optPBE-vdW gives Bi substituting for Sc in Sc4C3 (I-43d) (1 in 16) a calculated widest gap near the Fermi level of 0.584 eV and a calculated gap between filled and empty levels of 0.584 eV. As measured, undoped BaTiO3 (perovskite, P4mm) has a band gap of 3.3 eV (approximate). sX-LDA predicts that the point defect Hf_Ti in tetragonal BaTiO3 (P4mm) (1 of 8 replaced) has a calculated widest gap near the Fermi level of 3.466 eV and a calculated gap between filled and empty levels of 3.466 eV. HSE gives Hf2Pt2AlSb (Fdd2) a calculated widest gap near the Fermi level of 1.367 eV and a calculated gap between filled and empty levels of 1.367 eV. PBEsol0 gives a neutral S vacancy in Rb2Mn3S4 (Ibam) (36-atom cell) (remark: not the ground state) a calculated widest gap near the Fermi level of 2.303 eV, a calculated gap between filled and empty levels of 2.303 eV, a net spin moment of the cell of 60 μB and a largest spin moment on one atom of 4.540 μB. CAM-B3LYP gives As substituting for Se (site 1 of 3) in La3AgSiSe7 (P63) (1 in 28) (remark: doubtful) a calculated widest gap near the Fermi level of 3.591 eV. r²SCAN predicts that the point defect Ga_B (site 2 of 2) in Al2B3N5 (Imm2) (Ga doping level: 6.67%) (remark: doubtful: the cell isn't fully relaxed) has a calculated widest gap near the Fermi level of 3.762 eV and a calculated gap between filled and empty levels of 3.762 eV. HSE predicts that the point defect Ce_Lu in M'-LuTaO4 (1 of 4 replaced) has a calculated widest gap near the Fermi level of 3.034 eV, a calculated gap between filled and empty levels of 2.498 eV, a net spin moment of the cell of 1 μB and a largest spin moment on one atom of 0.963 μB. optB86b-vdW predicts that Ga2AlPAs2 (C2) has a calculated widest gap near the Fermi level of 1.231 eV and a calculated gap between filled and empty levels of 1.231 eV. HSE gives the point defect Se_Br in Cs2PbGeBr6 (Fm-3m) (Se doping level: 16.7%) a calculated widest gap near the Fermi level of 0.998 eV and a calculated gap between filled and empty levels of 0.000 eV. DD-r2SCANH predicts that the point defect Au_Mg in ordered Mg0.25Zn0.75S0.25Se0.75 (Cm) (1 of 4 replaced) (remark: doubtful: a missing or small moment may come from starting with too little spin, or none) has a calculated widest gap near the Fermi level of 2.247 eV, a calculated gap between filled and empty levels of 0.000 eV, a net spin moment of the cell of 0.000 μB and a largest spin moment on one atom of 0.000 μB. Experiment gives undoped Mg2SiO4 (forsterite, Pnma) an optical gap of 7.5 eV (single crystal, onset of absorption, possibly excitonic, band gap may be higher, optical transmission). HSE predicts that the point defect Zr_Mg (site 1 of 2) in Mg2SiO4 (P-3m1) (1 of 8 replaced) (remark: doubtful: the moment doesn't fit the electron count, so bands are partly filled on this k-mesh) has a calculated widest gap near the Fermi level of 4.790 eV, a calculated gap between filled and empty levels of 0.000 eV, a net spin moment of the cell of 1.5 μB and a largest spin moment on one atom of 1.117 μB. HSE gives the point defect Co_Ag in silver chromium oxide Ag2Cr2O7 (C2/m) (1 of 6 replaced) (remark: doubtful) a calculated widest gap near the Fermi level of 0.880 eV, a calculated gap between filled and empty levels of 0.098 eV, a net spin moment of the cell of 2 μB and a largest spin moment on one atom of 2.690 μB. When undoped SrSnO3 (Pnma) is measured, the band gap is 4.16 eV. GGA-PBEsol gives the point defect Ba_Sr in strontium tin oxide SrSnO3 (Imma) (Ba doping level: 25%) a calculated widest gap near the Fermi level of 1.639 eV and a calculated gap between filled and empty levels of 1.639 eV. r2SCAN-L gives the point defect P_Te (site 2 of 3) in ordered Mg0.5Cd0.5Se0.25Te0.75 (C2) (1 of 12 replaced) a calculated widest gap near the Fermi level of 1.500 eV and a calculated gap between filled and empty levels of 0.000 eV. vdW-DF-cx predicts that a neutral Na vacancy in CsNaSe (P4/nmm) (24-atom cell) has a calculated widest gap near the Fermi level of 2.189 eV and a calculated gap between filled and empty levels of 0.000 eV. HSE predicts that F substituting for O (next to 2 Ca and 2 Hf) in orthorhombic CaHfO3 (Pnma) (1 in 24) has a calculated widest gap near the Fermi level of 6.235 eV and a calculated gap between filled and empty levels of 0.000 eV. When undoped Ga2Se3 (β, Cc) is measured, the band gap is 1.96 eV (300 K, indirect, electroabsorption). r²SCAN gives the point defect Hg_Ga (site 2 of 2) in beta-Ga2Se3 (Cc) (1 of 20 replaced) a calculated widest gap near the Fermi level of 1.397 eV and a calculated gap between filled and empty levels of 0.038 eV. HSE gives the point defect Mo_Zn in stannite-type Cu2ZnSnS4 (1 of 5 replaced) (remark: doubtful: the moment doesn't fit the electron count, so bands are partly filled on this k-mesh) a calculated widest gap near the Fermi level of 0.838 eV, a calculated gap between filled and empty levels of 0.000 eV, a net spin moment of the cell of 1.5 μB and a largest spin moment on one atom of 0.830 μB. SG4 gives GeGa4Se7 (Pc) a calculated widest gap near the Fermi level of 1.593 eV and a calculated gap between filled and empty levels of 1.593 eV. r²SCAN predicts that the point defect v_Au^0 in SbAuF6 (P-1) (32-atom supercell) has a calculated widest gap near the Fermi level of 2.411 eV and a calculated gap between filled and empty levels of 0.000 eV. OFR2 gives InAl5PAs5 (P3m1) a calculated widest gap near the Fermi level of 1.206 eV and a calculated gap between filled and empty levels of 1.206 eV. r2SCAN+D3(BJ) gives the point defect v_Al^0 (next to 3 As and 1 P) in ordered AlP0.5As0.5 (Pca2_1) (32-atom supercell) a calculated widest gap near the Fermi level of 0.862 eV and a calculated gap between filled and empty levels of 0.000 eV. When undoped ScNbO4 (monoclinic wolframite-type, P2/c) is measured, the band gap is 4.8 eV (powder, UV-vis diffuse reflectance). HSE predicts that the point defect Y_Nb in wolframite-type ScNbO4 (1 of 4 replaced) has a calculated widest gap near the Fermi level of 3.907 eV, a calculated gap between filled and empty levels of 0.232 eV, a net spin moment of the cell of 2 μB and a largest spin moment on one atom of 0.400 μB. HSE predicts that the indium gallium aluminum antimonide InGaAlSb3 (Cm) has a calculated widest gap near the Fermi level of 1.074 eV and a calculated gap between filled and empty levels of 1.074 eV. HSE gives ordered Cd0.5Hg0.5S0.5Se0.5 (Pm) a calculated widest gap near the Fermi level of 0.800 eV and a calculated gap between filled and empty levels of 0.800 eV. In the lab, In2O3 (R-3c) shows a band gap of 3.0 eV (corundum type, approximate). HSE gives corundum-type In2O3 (R-3c) a calculated widest gap near the Fermi level of 2.732 eV and a calculated gap between filled and empty levels of 2.732 eV. Experiment gives undoped HfO2 (phase not stated) a band gap of 5.9 eV. HSE predicts that the point defect H_O (4-fold site) in polar orthorhombic HfO2 (Pca2_1) (H doping level: 6.25%) has a calculated widest gap near the Fermi level of 3.984 eV, a calculated gap between filled and empty levels of 1.047 eV, a net spin moment of the cell of 1 μB and a largest spin moment on one atom of 0.087 μB. GGA-PBEsol gives the point defect Ge_As (next to 3 Al and 1 In) in indium aluminum arsenide In4Al3As7 (Imm2) (1 of 14 replaced) a calculated widest gap near the Fermi level of 0.246 eV and a calculated gap between filled and empty levels of 0.000 eV. r2SCAN+D3(BJ) predicts that the tin zinc oxide Sn3ZnO4 (Amm2) has a calculated widest gap near the Fermi level of 0.950 eV and a calculated gap between filled and empty levels of 0.950 eV. In the lab, ZnO2 (Pa-3) shows a band gap of 4.6 eV (nanostructure, optical absorption). r2SCAN+rVV10 predicts that Pb substituting for Zn in ZnO2 (Pa-3) (1 in 16) has a calculated widest gap near the Fermi level of 2.605 eV and a calculated gap between filled and empty levels of 2.605 eV. DSH predicts that the point defect v_Ba^0 (site 1 of 2) in barium scandium tungsten oxide Ba3Sc2WO9 (P-3m1) (30-atom supercell) (remark: doubtful: the moment doesn't fit the electron count, so bands are partly filled on this k-mesh) has a calculated widest gap near the Fermi level of 1.734 eV, a calculated gap between filled and empty levels of 0.000 eV, a net spin moment of the cell of 1.5 μB and a largest spin moment on one atom of 0.595 μB. r²SCAN gives the point defect Ge_Sb (site 2 of 4) in a sheet of ordered Sb2Se1.5Te1.5 (1 of 8 replaced) a calculated widest gap near the Fermi level of 0.753 eV and a calculated gap between filled and empty levels of 0.000 eV.